DFT results

Compound; Symmetry; Case; Functional; Calculated Eg [eV]; experiment
CaAl2Te4; P4/nbm; biaxially strained by -1% in the (001) plane; ωB97X; 6.1; -
arsenic; C2/m; -; HSE06+D3(BJ); 0.0; As (amorphous): band gap = 1.18 eV (300 K)
V2NbFe; Fm-3m; -; HSE06; 0.0; -
LaRhBN; P4/nmm; -; HSE06; 0.0; -
Ta2TiVN4; P4mm; -; HSE06; 0.0; -
strontium thioaluminate; I422; -; EV93; 4.3; -
Bi2InTe4Cl; C2/m; -; MS-PBEl; 0.7; -
fluorite-type strontium chloride; Fm-3m; biaxially strained by -1.5% in the (001) plane; GW (G₀W₀@PBE); 7.6; unstrained SrCl2 (Fm-3m): band gap = 7.5 eV (Cl K and L2)
Ga2Al3P5; C2; -; r2SCAN; 1.9; -
Zr3Sn; Cmcm; -; HSE06; 0.0; Zr3Sn (A15, Pm-3n): band gap = 0 eV (a metal, no gap)
Au2AgIn2Sn; P-4m2; biaxially strained by -2.25% in the (001) plane; HSE12s; 0.0; -
AuAgIn4; P2/m; in the unit cell of AuAgSn4; HSE06; 0.0; -
Mg2CdO3; I4/mmm; in the unit cell of Mg2ZnO3; r2SCAN; 2.3; -
double perovskite Ba2ScSbO6; -; -; HSE06; 5.3; band gap = 4.2 eV (powder, diffuse reflectance)
Zr3Mg; Pmmm; in the unit cell of Zr3Zn; HISS; 0.0; -
SnPbGe3Si3; Pm; biaxially strained by -1% in the (001) plane; r2SCAN+SOC; 0.0; -
InGa2BN4; R3m; -; MGGAC; 1.4; -
Rh3Pt3Au2Zn4; I4/mmm; -2.4% strain along the [001] axis, no transverse cell relaxation; HSE06; 0.0; -
Be2STe; I-42d; biaxially strained by +2.4% in the (001) plane; PBEsol+D3; 3.5; -
MoAlSi; Fdd2; -; r2SCAN+SOC; 0.0; -
Au3Ga; Pm-3m; -; HSE06; 0.0; -
TiSnPt2S7Te; Cm; -; r2SCANh; 0.9; -
BiIn3Se6; Pm; -; B1WC; 1.4; -
Rb2HgGeSe4; I-42m; -; HSE12; 2.9; -